{"compound": "S2 Sc3 Se2", "space_group": "C2/m", "method": "r2SCAN", "smallest first-neighbour distance of sulfur [Å]": 2.615, "longest S bond length in the first coordination shell [Å]": 2.628}
{"compound": "chalcopyrite MgSiAs2", "space_group": "I-42d", "method": "PBEsol", "C44 [GPa]": 40.96, "νH": 0.311, "polycrystalline P-wave velocity [km/s]": 5.239, "aggregate shear-wave velocity VS [km/s]": 2.742, "Debye temperature from elastic constants [K]": 319.4}
{"compound": "O8 Ti1 Zn6", "space_group": "Fm-3m", "system": "+1.5% uniaxial strain parallel to [111]", "method": "PBEsol", "total (electronic + ionic) dielectric constant": 31.8}
{"compound": "Mg2HgGe", "space_group": "Fm-3m", "method": "LDA", "atomic volume [Å3/atom]": 19.0}
{"compound": "Cu3 Ti2", "space_group": "C2/m", "system": "lattice fixed to that of Ti2Pd3", "method": "PBEsol", "lowest zone-center optical phonon frequency (negative if imaginary) [cm-1]": 105.6}
{"compound": "Lu2 Nb1 O8 Ta1", "space_group": "P2", "method": "r2SCAN", "ΔHf [eV/atom]": -3.48}
{"compound": "C1 N3 V4", "space_group": "Cmm2", "system": "lattice fixed to that of Ta4CN3", "method": "r2SCAN", "electronic density of states near the Fermi level (within about 0.2 eV) [states/eV per atom]": 0.754}
{"compound": "As1 H1 K1 Na1", "space_group": "P3m1", "method": "PET-OMat-S (machine-learned potential)", "bulk elastic modulus [GPa]": 15}
{"compound": "wurtzite zinc oxide", "method": "PET-OMat-S+D3(BJ) (machine-learned potential)", "atomic volume [Å3/atom]": 12.1, "expt.": "volume 11.80 Å³/atom (diffraction)"}
{"compound": "Ba1 Bi2 O6 Zr1", "space_group": "R-3", "system": "3 GPa", "method": "r2SCAN", "atomic volume [Å3/atom]": 16.8}
{"compound": "4H-zinc sulphide", "space_group": "P63mc", "method": "HSE06", "calculated Eg [eV]": 3.32, "expt.": "band gap 3.85 eV (4H)"}
{"compound": "Al3 As2 In1 P2", "space_group": "R3m", "system": "under biaxial strain of +2% in the (0001) plane", "method": "GFN1-xTB (tight binding)", "atomic volume [Å3/atom]": 23.3}
{"compound": "ZrMoS4", "space_group": "Pm", "method": "PBEsol+DMFT", "largest long-lived d-shell local moment in the paramagnetic state [Bohr magnetons]": 0.323, "instantaneous d-shell moment (maximum over sites) [Bohr magnetons]": 1.774, "quasiparticle mass renormalisation": 1.139}
{"compound": "C1 Ca2 Cl2 N2", "space_group": "C2/m", "method": "WC", "effective mass of electrons [m_0]": 1.39}
{"compound": "Hf2N (dihafnium nitride)", "space_group": "I41/amd", "system": "lattice fixed to that of Ti2N", "method": "r2SCAN", "average nearest-neighbor distance [Å]": 2.066, "average distance from the Hf site to its 3 nearest neighbors [Å]": 2.089}
{"compound": "F6 Mn1 Pt1", "space_group": "R-3", "system": "+3% uniaxial strain parallel to [11-20]", "method": "HISS", "atomic volume [Å3/atom]": 14.7, "expt.": "unstrained F6 Mn1 Pt1 (R-3): volume 13.30 Å³/atom (diffraction)"}
{"compound": "Ba2ScO3", "space_group": "Immm", "system": "+1.5% uniaxial strain along [001], other dimensions held", "method": "MACE-MPA-0 (machine-learned potential)", "remark": "without LO-TO splitting", "top zone-centre optical mode [cm-1]": 369}
{"compound": "W8NbMo", "space_group": "P-1", "system": "-1.5% biaxial strain in the (001) plane", "method": "PBEsol", "atomic volume [Å3/atom]": 15.5}
{"compound": "Sn2TiS2Se4", "space_group": "P-3m1", "method": "HSE06", "remark": "doubtful: it includes the strain energy of another functional's geometry", "ΔHf [eV/atom]": -0.68}
{"compound": "Fr4ZnAsP", "space_group": "R3m", "method": "SCAN", "remark": "doubtful: it includes the strain energy of another functional's geometry", "ΔHf [eV/atom]": -0.47}
{"compound": "Mn3 Pb1", "space_group": "P4mm", "method": "PBEsol", "ΔHf [eV/atom]": 0.46}
{"compound": "BaRuZnGe2", "space_group": "I-4m2", "method": "LDA", "atomic volume [Å3/atom]": 20.4}
{"compound": "Cd2 Hg1 Mg1 Te4", "space_group": "P3m1", "method": "r2SCAN-L", "effective mass of electrons [m_0]": 0.08}
{"compound": "Au2 Br1 Cs3", "space_group": "Immm", "method": "HSE06", "atomic volume [Å3/atom]": 51.1}
{"compound": "MnRuAs4", "space_group": "P2/m", "method": "PBEsol+SOC", "net magnetic moment μ [μB/atom]": 0.17}
{"compound": "SrGa2 (strontium digallide)", "space_group": "P6/mmm", "method": "RPA@r2SCAN", "ΔHf [eV/atom]": -0.55}
{"compound": "Cd2 Po1 Se1", "space_group": "I-42d", "method": "PET-MAD-S 1.6 (machine-learned potential)", "bulk elastic modulus [GPa]": 41}
{"compound": "Al1 As3 Ga3 N1", "space_group": "Pmm2", "method": "PBEsol0", "calculated minimum direct band gap [eV]": 1.505}
{"compound": "Ni1 Si2 Zr1", "space_group": "P4mm", "method": "LDA", "electronic density of states near the Fermi level (within about 0.4 eV) [states/eV per atom]": 0.347}
{"compound": "Ca1 O6 Si1 Te1", "space_group": "P-6c2", "system": "+4.5% uniaxial strain parallel to [0001]", "method": "r2SCAN", "atomic volume [Å3/atom]": 12.3}
{"compound": "Au1 S8 Sc5", "space_group": "F-43m", "method": "PBEsol", "remark": "doubtful", "total (electronic + ionic) dielectric constant": 17.2}
{"compound": "BeZnGe2Bi4", "space_group": "I-4", "method": "LDA", "electronic density of states near the Fermi level (within about 0.2 eV) [states/eV per atom]": 0.114}